DFT results

Crystal, Symmetry, System, Functional, Volume [Å³/atom], experiment
NiVO4, Cmcm, -, DFT-r2SCAN, 11, -
Ir4Zn3Si, I4/mmm, -, DFT-r2SCAN, 13, -
KGeSb, P6_3mc, -, DFT-r2SCAN, 32, -
Nb3TeI3Cl4, P3m1, -, rev-vdW-DF2, 28, -
HfCuGe, P-62m, -, DFT-r2SCAN, 16, -
In8Ir(PF6)7F6, P-1, -, DFT-r2SCAN, 15, -
Fe2Co13, C2/m, -, DFT-r2SCAN, 11, -
Ca2AgInTe4, I-42m, -, r2SCAN+rVV10, 39, -
Sc2AsSe, P6_3/mmc, -, DFT-r2SCAN, 21, -
BaAu3Si2, C2/m, -, DFT-r2SCAN, 22, -
Sc3Pt5, Cmmm, -, DFT-r2SCAN, 17, -
Be15InGe16P32, P-4, -, DFT-HSE06, 18, -
TiTaRe2, Fm-3m, -, r2SCAN+rVV10, 15, -
CrHf3S8, R-3m, -, r2SCAN+rVV10, 22, -
Ga4SnSb2Te, P-42m, -, HSE06+D3, 28, -
CaNd2Te4, I-42d, -, r2SCAN+rVV10, 31, -
Tb5As4Te, Immm, -, DFT-r2SCAN, 26, -
Ag5Au4Zn2, C2/m, -, DFT-r2SCAN, 17, -
BaMg9Ag2, I4_1/amd, -, DFT-r2SCAN, 24, -
HgZnSe2, R3m, -, r2SCAN+rVV10, 26, -
ZnTeO4, P2/c, -, DFT-r2SCAN, 11, -
K2TiSi3O9, P63/m, -, r2SCAN+rVV10, 13, volume = 13.14 Å³/atom (diffraction)
Tl2Cu2SnS4, Ibam, -, DFT-r2SCAN, 23, "volume = 22.58 Å³/atom (175 K, diffraction)"
Rb2AgVTe4, Fddd, -, DFT-r2SCAN, 37, -
Zn2NiTeO6, C2/c, -, r2SCAN+U, 11, -
LiYSiO4, P2_1/c, -, DFT-HSE06, 12, -
Ni32B24C, C2, spin-paired calculation, DFT-r2SCAN, 8, -
Nd2Mo4O15, P-1, -, DFT-HSE06, 16, volume = 15.67 Å³/atom (diffraction)
FeVMoO7, P-1, -, DFT-HSE06, 14, "volume = 14.30 Å³/atom (153 K, diffraction)"
TiSeCl, P2_1/m, -, r2SCAN+rVV10, 22, -
Rb16Hg7CrF32, P4/mmm, -, r2SCAN0, 20, -
YCu2, Imma, -, DFT-r2SCAN, 18, volume = 18.07 Å³/atom (diffraction)